Computed values

According to GGA-PBEsol, ordered Sr0.75Ca0.25Sb2 [Cm, monoclinic] has a density ρ of 5.963 g/cm³, a mean nearest-neighbor separation of 3.062 Å, an a-axis length of 9.543 Å, a b of 8.629 Å, a length of lattice vector c of 9.057 Å and an angle between the a and c axes of the conventional cell of 107.5 deg.
According to r²SCAN, ordered Sc0.5Al0.5N [C2/m, monoclinic] has a density ρ of 3.584 g/cm³, a mean nearest-neighbor separation of 1.968 Å, an a-axis length of 10.58 Å, a b of 3.468 Å, a length of lattice vector c of 6.183 Å and an angle between the a and c axes of the conventional cell of 125.3 deg.
According to r²SCAN, W2V3 [Fmmm] has a density ρ of 12.03 g/cm³, a mean nearest-neighbor separation of 2.568 Å, an a-axis length of 3.096 Å, a b of 4.409 Å, a length of lattice vector c of 21.05 Å and a ⟨dNN⟩ (W site, 14-fold coordination) of 2.874 Å.
At the HSE level, Zn2Si2PSb3 [C2] shows a density ρ of 4.809 g/cm³, a mean nearest-neighbor separation of 2.424 Å, an a-axis length of 12.85 Å, a b of 5.937 Å, a length of lattice vector c of 5.884 Å and an angle between the a and c axes of the conventional cell of 116.2 deg.
At the r²SCAN level, MgBeO2 [Cm, monoclinic] shows a density ρ of 2.951 g/cm³, a mean nearest-neighbor separation of 1.731 Å, an a-axis length of 10.70 Å, a b of 2.987 Å, a length of lattice vector c of 5.264 Å and an angle between the a and c axes of the conventional cell of 119.1 deg.
At the r²SCAN level, TiPd4 [I4/m, tetragonal] shows a density ρ of 10.55 g/cm³, a mean nearest-neighbor separation of 2.736 Å, an a-axis length of 6.226 Å, a length of lattice vector c of 3.845 Å and a ⟨dNN⟩ (Ti site, 12-fold coordination) of 2.758 Å.
According to r²SCAN, Zr6AgP2 [P-62m, hexagonal] has a density ρ of 6.727 g/cm³, a mean nearest-neighbor separation of 2.788 Å, an a-axis length of 7.402 Å, a length of lattice vector c of 3.732 Å and a ⟨dNN⟩ (Ag site, 6-fold coordination) of 2.724 Å.
At the r²SCAN level, In4B2As3Sb3 [P3m1, trigonal] shows a density ρ of 5.549 g/cm³, a mean nearest-neighbor separation of 2.479 Å, an a-axis length of 4.202 Å, a length of lattice vector c of 20.96 Å and a ⟨dNN⟩ (B site, 4-fold coordination) of 2.405 Å.
According to r²SCAN, KF2H [P63/mmc] has a density ρ of 1.908 g/cm³, a mean nearest-neighbor separation of 1.516 Å, an a-axis length of 4.041 Å, a length of lattice vector c of 9.611 Å and a ⟨dNN⟩ (K site, 6-fold coordination) of 2.655 Å. In experiments on KF2H (α, I4/mcm), the density is 2.37 g/cm³ (relative density).
According to r²SCAN, L12 ZrRh3 [Pm-3m, cubic] has a density ρ of 10.94 g/cm³, a mean nearest-neighbor separation of 2.779 Å, an a-axis length of 3.930 Å and a ⟨dNN⟩ (Zr site, 12-fold coordination) of 2.779 Å. When it is measured, a = 3.927 Å (Cu3Au type).
According to r²SCAN, Sc2Si [P6_3/mmc, hexagonal] has a density ρ of 3.436 g/cm³, a mean nearest-neighbor separation of 2.802 Å, an a-axis length of 4.718 Å, a length of lattice vector c of 5.918 Å and a ⟨dNN⟩ (Si site, 11-fold coordination) of 2.971 Å.
According to r²SCAN, CaGaAlS4 [Cmcm] has a density ρ of 2.760 g/cm³, a mean nearest-neighbor separation of 2.342 Å, an a-axis length of 7.548 Å, a b of 11.31 Å, a length of lattice vector c of 7.469 Å and a ⟨dNN⟩ (Ga site, 4-fold coordination) of 2.293 Å.
At the r²SCAN level, NbMoRhAl [P4mm, tetragonal] shows a density ρ of 8.583 g/cm³, a mean nearest-neighbor separation of 2.680 Å, an a-axis length of 3.178 Å, a length of lattice vector c of 6.105 Å and a ⟨dNN⟩ (Mo site, 13-fold coordination) of 2.869 Å.
At the r²SCAN level, KSr3Zn2 [P4mm] shows a density ρ of 3.024 g/cm³, a mean nearest-neighbor separation of 3.381 Å, an a-axis length of 3.990 Å, a length of lattice vector c of 14.93 Å and a ⟨dNN⟩ (K site, 9-fold coordination) of 3.842 Å.
According to r²SCAN, Nb4AlSiC2 [P-6m2] has a density ρ of 6.569 g/cm³, a mean nearest-neighbor separation of 2.335 Å, an a-axis length of 3.164 Å, a length of lattice vector c of 13.14 Å and a ⟨dNN⟩ (Nb site, 3-fold coordination) of 2.197 Å.
At the r²SCAN level, CdLuNO [Pmma, orthorhombic] shows a density ρ of 8.640 g/cm³, a mean nearest-neighbor separation of 2.187 Å, an a-axis length of 4.834 Å, a b of 4.005 Å, a length of lattice vector c of 6.301 Å and a ⟨dNN⟩ (Cd site, 5-fold coordination) of 2.313 Å.
According to r²SCAN, NaAlSnO4 [I-4, tetragonal] has a density ρ of 3.557 g/cm³, a mean nearest-neighbor separation of 1.868 Å, an a-axis length of 5.252 Å, a length of lattice vector c of 7.876 Å and a ⟨dNN⟩ (Sn site, 4-fold coordination) of 1.949 Å.
At the r²SCAN level, Ca2AuO2Cl [R-3m, rhombohedral] shows a density ρ of 5.015 g/cm³, a mean nearest-neighbor separation of 2.257 Å, an a-axis length of 3.771 Å, a length of lattice vector c of 27.79 Å and a ⟨dNN⟩ (Cl site, 18-fold coordination) of 3.386 Å.
At the r²SCAN level, ordered Hf0.5Zr0.5Mo [Fm-3m, cubic] shows a density ρ of 10.46 g/cm³, a mean nearest-neighbor separation of 2.876 Å, an a-axis length of 6.643 Å and a ⟨dNN⟩ (Zr site, 8-fold coordination) of 2.876 Å.
At the r²SCAN level, ScAuIn5 [P4/mmm, tetragonal] shows a density ρ of 8.270 g/cm³, a mean nearest-neighbor separation of 2.933 Å, an a-axis length of 4.726 Å, a length of lattice vector c of 7.335 Å and a ⟨dNN⟩ (Au site, 8-fold coordination) of 2.847 Å.
At the r²SCAN level, Pd3Pt [I4/mmm] shows a density ρ of 14.26 g/cm³, a mean nearest-neighbor separation of 2.764 Å, an a-axis length of 3.921 Å, a length of lattice vector c of 7.791 Å and a ⟨dNN⟩ (Pd site, 12-fold coordination) of 2.767 Å.
At the r²SCAN level, Ca2N2F [C2/c] shows a density ρ of 2.859 g/cm³, a mean nearest-neighbor separation of 1.908 Å, an a-axis length of 12.49 Å, a b of 4.069 Å, a length of lattice vector c of 6.131 Å and an angle between the a and c axes of the conventional cell of 108.5 deg.
According to r²SCAN, W3Rh5 [Amm2] has a density ρ of 15.42 g/cm³, a mean nearest-neighbor separation of 2.695 Å, an a-axis length of 4.388 Å, a b of 5.467 Å, a length of lattice vector c of 9.569 Å and a mean interatomic distance between tungsten and its 12 nearest neighbouring atoms of 2.730 Å.
At the r²SCAN level, InAl3N3As [Pm, monoclinic] shows a density ρ of 4.597 g/cm³, a mean nearest-neighbor separation of 1.979 Å, an a-axis length of 5.647 Å, a b of 3.391 Å, a length of lattice vector c of 5.898 Å and an angle between the a and c axes of the conventional cell of 90.00 deg.
According to r²SCAN, RuSi2Al6 [P-62m, hexagonal] has a density ρ of 3.733 g/cm³, a mean nearest-neighbor separation of 2.533 Å, an a-axis length of 6.729 Å, a length of lattice vector c of 3.620 Å and a ⟨dNN⟩ (Si site, 9-fold coordination) of 2.692 Å.
At the GGA-PBEsol level, CuPN2 [I-42d, tetragonal] shows a density ρ of 5.374 g/cm³, a mean nearest-neighbor separation of 1.757 Å, an a-axis length of 4.419 Å, a length of lattice vector c of 7.756 Å and a ⟨dNN⟩ (Cu site, 4-fold coordination) of 2.066 Å. When it is measured, a = 4.503, c = 7.616 Å (powder X-ray diffraction).
At the GGA-PBEsol level, ordered Li0.5Na0.5NbSe3 [Pmm2, orthorhombic] shows a density ρ of 4.227 g/cm³, a mean nearest-neighbor separation of 2.521 Å, an a-axis length of 4.939 Å, a b of 9.580 Å, a length of lattice vector c of 5.725 Å and an average distance from the Se site to its first coordination shell of 2.533 Å.
At the r²SCAN level, CsLuS2O8 [P-3m1, trigonal] shows a density ρ of 3.832 g/cm³, a mean nearest-neighbor separation of 1.679 Å, an a-axis length of 5.408 Å, a length of lattice vector c of 8.555 Å and a ⟨dNN⟩ (Lu site, 6-fold coordination) of 2.178 Å.
At the GGA-PBEsol level, TiAlH6 [R-3, rhombohedral] shows a density ρ of 2.282 g/cm³, a mean nearest-neighbor separation of 1.736 Å, an a-axis length of 3.923 Å, a length of lattice vector c of 13.25 Å and a ⟨dNN⟩ (Ti site, 6-fold coordination) of 1.833 Å.
At the r²SCAN level, ordered CaZnSe0.5S1.5 [C2, monoclinic] shows a density ρ of 3.470 g/cm³, a mean nearest-neighbor separation of 2.451 Å, an a-axis length of 10.55 Å, a b of 6.625 Å, a length of lattice vector c of 6.582 Å and an angle between the a and c axes of the conventional cell of 126.6 deg.
At the r²SCAN level, ScTiAg4Al2 [P4/mmm, tetragonal] shows a density ρ of 7.061 g/cm³, a mean nearest-neighbor separation of 2.791 Å, an a-axis length of 4.571 Å, a length of lattice vector c of 6.509 Å and a ⟨dNN⟩ (Ag site, 14-fold coordination) of 2.992 Å.
According to r²SCAN, C3Si2 [Imm2, orthorhombic] has a density ρ of 3.213 g/cm³, a mean nearest-neighbor separation of 1.765 Å, an a-axis length of 2.861 Å, a b of 2.962 Å, a length of lattice vector c of 22.49 Å and a ⟨dNN⟩ (C site, 4-fold coordination) of 1.772 Å.